Calculated properties

DFT-PBE gives Ca₂O₆PbZr [P4/mmm] a minimum optical phonon frequency ω_min at the Γ point (imaginary modes negative) of -227.3 1/cm. DFT-PBEsol predicts that MoO₆Sr₂Zn [Fm-3m] has a unit-cell parameter a of 7.911 Å, a crystallographic density Dx of 5.803 g/cm^3, an average nearest-neighbor distance ⟨dNN⟩ of 2.099 Å, a minimum first-shell distance around O of 1.906 Å and a longest O–X distance (X = first-shell neighbor) of 2.049 Å. DFT-r2SCAN gives Ge₂MoRu [P2₁] a formation energy from the elements of -0.15 eV/atom. SevenNet-l3i5 (machine-learned potential) gives La₂Mn₂O₇ [Fd-3m] an atomic volume of 12.8 Å³ per atom. PBE+rVV10L gives HfTiV2O8 [Imm2] (+1.6% biaxial strain in the (001) plane) an average DOS within approximately ±0.4 eV of the Fermi level of 0.345 states/eV per atom, a spin polarization P close to the Fermi level of 89.24 % and a largest atomic spin magnetic moment of 1.000 Bohr magnetons. DFT-PBE gives AgBr₂Cu [R3m] (uniaxial strain ε = +2.25% along [0001]) a mh* (harmonic average over directions) of 0.515 m0, a strain energy per atom of 1.461 meV per atom and a uniaxial normal stress (compression negative) of 0.809 GPa. WC gives isoferroplatinum (FePt₃) (remark: not the ground state) an average DOS within approximately ±0.2 eV of the Fermi level of 1.105 states/eV per atom, a spin polarization P close to the Fermi level of -37.93 % and a largest atomic spin magnetic moment of 3.264 Bohr magnetons. In experiments on it, the ordered moment is 3.3 μB (for Fe). PBE+U gives RbZnFeF6 [Imma] a net magnetization of 0.00 μB per atom. rev-vdW-DF2 gives MoSe₂Te₂W [P-6m2] a me* of 0.70 m0. HSE06@PBE predicts that C₂HfSi [P3m1] has a computed band gap of 1.34 eV. DFT-r2SCAN gives CGeSnV [P3m1] an average DOS within approximately ±0.2 eV of the Fermi level of 0.475 states/eV per atom. MACE-MPA-0 (machine-learned potential) gives NiAs-type chromium antimonide (P = 10 GPa) (remark: without LO-TO splitting) a highest phonon wavenumber at q = 0 (without LO–TO splitting) of 256 1/cm. DFT-PBE gives ordered NbAs₀.₅P₀.₅ [Pc] (-0.75% (001) biaxial strain) an atomic volume of 16.7 Å³ per atom. DFT-PBEsol predicts that C₂CsLuO₆ [C2/c] has a unit-cell parameter a of 8.976 Å, a lattice constant b of 9.756 Å, a c-axis lattice parameter of 7.467 Å, a crystallographic density Dx of 4.713 g/cm^3, an average nearest-neighbor distance ⟨dNN⟩ of 1.547 Å and a β (conventional cell) of 112.8 °. PBE+D3(BJ) predicts that SiC3 [Pmm2] has an average DOS within approximately ±0.2 eV of the Fermi level of 0.054 states/eV per atom. DFT-PBE predicts that K₂NbO₆Ta [R3m] (+4.5% (0001) biaxial strain) has a strain component in the direction normal to (0001) of -1.554 %. DFT-PBEsol predicts that AuFePt₂ [P4/mmm] (remark: not the ground state) has an atomic volume of 14.8 Å³ per atom. DFT-r2SCAN gives RbLiSe [F-43m] a me* of 0.33 m0. DFT-PBEsol gives rutile-type zirconia [P4₂/mnm] (+2.4% (001) biaxial strain) an atomic volume of 13.2 Å³ per atom. In the lab, unstrained ZrO2 (P21/c) shows a volume of 11.74 Å³/atom (diffraction). DFT-PBEsol predicts that GaN₃Sc₂ [I4/mmm] has an atomic volume of 10.7 Å³ per atom. DFT-PBEsol predicts that BaTeO₃ (barium tellurite) [P2₁/m] has a unit-cell parameter a of 4.509 Å, a lattice constant b of 5.948 Å, a c-axis lattice parameter of 7.029 Å, a crystallographic density Dx of 5.734 g/cm^3, an average nearest-neighbor distance ⟨dNN⟩ of 2.053 Å and a β (conventional cell) of 106.0 °. Measurements on it find a = 4.633, b = 5.943, c = 7.104 Å (X-ray diffraction, on the paper's own axes). DFT-r2SCAN predicts that SrZrSe₃ (strontium zirconium selenide) [P6₃/mmc] (P = 1.5 GPa) has a computed band gap of 0.00 eV. DFT-PBE predicts that Mn₃NRh [Pm-3m] (P = 3 GPa) has an atomic volume of 10.6 Å³ per atom. HSE06@PBE gives AgF₆GeRb [P3m1] a computed Eg (direct) of 5.082 eV. DFT-PBEsol gives Pd4GeSi [C2/m] (-2.4% biaxial strain in the (001) plane) a longest Pd–X distance (X = first-shell neighbor) of 3.125 Å and a strain component in the direction normal to (001) of 3.200 %. PET-OMat-S (machine-learned potential) gives HfSi₄V₂W [Pm] a formation energy from the elements of -0.37 eV/atom. DFT-PBE predicts that Zn2SSe [P-4m2] has a single-crystal elastic constant C33 of 87.80 GPa, a single-crystal elastic constant C44 of 40.62 GPa, a ν (Hill average) of 0.296, a polycrystalline P-wave velocity of 4.749 km s⁻¹, a shear sound speed (polycrystalline) of 2.556 km s⁻¹ and a Debye temperature derived from elastic moduli of 303.9 K. DFT-PBE gives SrRuO₃ (SRO) [Imma] a unit-cell parameter a of 5.567 Å, a lattice constant b of 7.876 Å, a c-axis lattice parameter of 5.661 Å, a crystallographic density Dx of 6.333 g/cm^3, an average nearest-neighbor distance ⟨dNN⟩ of 2.100 Å and a minimum first-shell distance around Ru of 2.006 Å. Experimentally, SrRuO3 (orthorhombic perovskite, Pnma) has a density of 6518 kg/m³. PBE0@PBE gives phenacite-type germanium nitride (P63/m starting geometry) a computed Eg (direct) of 4.051 eV. DFT-PBE predicts that AlB2-type niobium diboride [P6/mmm] (P = 2.5 GPa) has an average DOS within approximately ±0.2 eV of the Fermi level of 0.341 states/eV per atom, an average Fermi velocity of 8.196 10⁵ m/s, an intraband plasma frequency ωp (isotropic average) of 8.457 eV, an ωp (basal plane) of 8.349 eV, a c-axis unscreened plasma energy of 8.671 eV and an orientation-averaged ρλ product of 6.033 10⁻¹⁶ Ω m². DFT-PBEsol gives Ag₂AlNi [Pmm2] (P = 12 GPa) an average DOS within approximately ±0.2 eV of the Fermi level of 0.389 states/eV per atom. SevenNet-0+D3(BJ) (machine-learned potential) gives CdO₄Sn₂Zn [P4mm] a formation energy from the elements of -1.12 eV/atom.